Computed values

When ZrMoNbN3 (space group P3m1, trigonal) is calculated with MACE-MPA-0 (machine-learned potential), the elastic modulus C44 is 98.46 GPa, the Poisson's ratio νH in the Hill approximation is 0.376, the longitudinal sound velocity vl (polycrystalline) is 6.508 km s⁻¹, the aggregate shear-wave velocity VS is 2.903 km s⁻¹ and the ΘD (elastic) is 433.0 K.

We ran HSE06 on LaMg2Ag4 (space group I4/mmm, tetragonal) and found that its formation energy is -0.28 eV/atom.

We ran r2SCAN+SOC on Zn3Cd2In2S8 (space group F222, orthorhombic) (-3.6% biaxial strain in the (001) plane) and found that its volume is 22.4 Å^3/atom.

We ran PBEsol0 on CsNaCl2 (space group P4/nmm, tetragonal) and found that its theoretical energy gap is 6.59 eV.

We ran r2SCAN on Mg4Pt3AuSb4 (space group P-43m, cubic) and found that its formation energy is -0.74 eV/atom.

We ran PBEsol on CaMgPt2O6 (space group R3, rhombohedral) and found that its formation energy is -1.50 eV/atom.

We ran PBEsol on KLiTe (space group P-6m2) (remark: without LO-TO splitting) and found that its highest-frequency Γ mode without LO–TO splitting is 355 cm-1.

We ran HSE06 on Cs2SnZn2Te4 (space group C2/m, monoclinic) and found that its volume is 36.6 Å^3/atom.

When BaPtZn2Si (space group I4mm, tetragonal) is calculated with r2SCAN, the ρ0 × λ (∥ c) is 16.85 10⁻¹⁶ Ω m².

We ran SevenNet-l3i5 (machine-learned potential) on TiPd3Au2 (space group Cmmm, orthorhombic) and found that its formation energy is -0.44 eV/atom.

When NiAs-type BaO (space group P63/mmc) (started as P63/mmc) is calculated with PBEsol, the bulk elastic modulus is 77 GPa. As measured, BaO (rock salt, Fm-3m) has a bulk modulus of 75.4 GPa (298 K, adiabatic, Hill average of single-crystal constants, ultrasonic pulse).

When L12 PtPd3 (space group Pm-3m) (-3% biaxial strain in the (001) plane, other dimensions held) is calculated with optB86b-vdW (remark: doubtful), the average vF is 2.713 10⁵ m/s.

When HfMoTiN3 (space group P-3m1, trigonal) is calculated with r2SCAN+D3(BJ), the mean density of states in a window of roughly ±0.4 eV centred on EF is 0.472 states/eV per atom.

We ran MS1 on BaSrMgWO6 (space group F-43m, cubic) (at 7.5 GPa) and found that its volume is 12.4 Å^3/atom.

When KAlGe (space group P-6m2) is calculated with r2SCAN, the formation energy is -0.22 eV/atom.

We ran r2SCAN on MgCdO2 (space group Pmmn, orthorhombic) and found that its direction-averaged hole mass mh (harmonic mean) is 1.286 m_e and its total-energy difference E − E_R-3m is 11.98 meV atom⁻¹.

We ran r2SCAN on HfZr3Zn2In2 (space group I4mm) and found that its mean density of states in a window of roughly ±0.4 eV centred on EF is 0.767 states/eV per atom, its Γ-point frequency of the computational cell's topmost phonon branch is 224.5 cm-1 and its alloy formation enthalpy from the P4/mmm parent compounds Zr2ZnIn and Hf2ZnIn is -1.580 meV atom⁻¹.

When ZnN (space group F-43m, cubic) is calculated with PET-OMat-S (machine-learned potential), the volume is 12.0 Å^3/atom.

When Cd5SeTe4 (space group R3m, rhombohedral) is calculated with Stillinger-Weber (force field) (remark: without LO-TO splitting), the highest-frequency Γ mode without LO–TO splitting is 234 cm-1.

When TiAl3-type TaPt3 is calculated with PET-MAD-S 1.6 (machine-learned potential) (remark: without LO-TO splitting), the highest-frequency Γ mode without LO–TO splitting is 159 cm-1.

When tetragonal PbTiO3 is calculated with DD-r2SCANH, the theoretical energy gap is 3.48 eV.

When Hg7SeTe6 (space group R3m, rhombohedral) is calculated with PET-OMAD-S (machine-learned potential), the bulk elastic modulus is 41 GPa.

When β-cristobalite SiO2 (space group I-42d, tetragonal) (+3% biaxial strain in the (110) plane) is calculated with MACE-MPA-0 (machine-learned potential), the volume is 16.7 Å^3/atom. In experiments on unstrained SiO2 (P3221), the volume is 12.56 Å³/atom (diffraction).

We ran r2SCAN on CaZrN2 (space group R-3m, rhombohedral) (remark: without LO-TO splitting) and found that its highest-frequency Γ mode without LO–TO splitting is 615 cm-1.

When TiZrVSe6 (space group R3) is calculated with r2SCAN+rVV10, the mean density of states in a window of roughly ±0.2 eV centred on EF is 0.372 states/eV per atom, the spin polarization near the Fermi level is 68.82 % and the max. atomic spin moment ms is 1.435 μ_B.

When InSbTeSSe (space group Pm, monoclinic) is calculated with HSE06+D3(BJ), the theoretical energy gap is 0.78 eV.

We ran DD-r2SCANH on HfZrTiS6 (space group P3m1, trigonal) and found that its theoretical energy gap is 1.21 eV.

When Sr2Na2AsPO8 (space group Amm2, orthorhombic) is calculated with HSE06, the theoretical Eg^dir is 5.518 eV.

When Pd3Ge (space group I4/mcm) is calculated with PBEsol, the mean density of states in a window of roughly ±0.4 eV centred on EF is 0.341 states/eV per atom.

We ran PBEsol on MnCo2Al (space group Fm-3m) and found that its mean density of states in a window of roughly ±0.2 eV centred on EF is 0.520 states/eV per atom, its average vF is 1.632 10⁵ m/s, its spin polarization near the Fermi level is 84.78 % and its max. atomic spin moment ms is 2.589 μ_B.

When RbNa2H3 (space group Immm, orthorhombic) is calculated with r2SCAN, the lattice parameter a is 3.874 Å, the length of lattice vector b is 4.753 Å, the c-axis length is 11.95 Å, the crystal density is 2.029 g/cm³, the mean NN distance is 2.412 Å and the mean bond length at the Na site for 5-fold coordination is 2.331 Å.

We ran r2SCAN on CuAu-ordered InCuTe2 and found that its volume is 30.4 Å^3/atom. In experiments on InCuTe2 (I-42d), the volume is 29.33 Å³/atom (diffraction).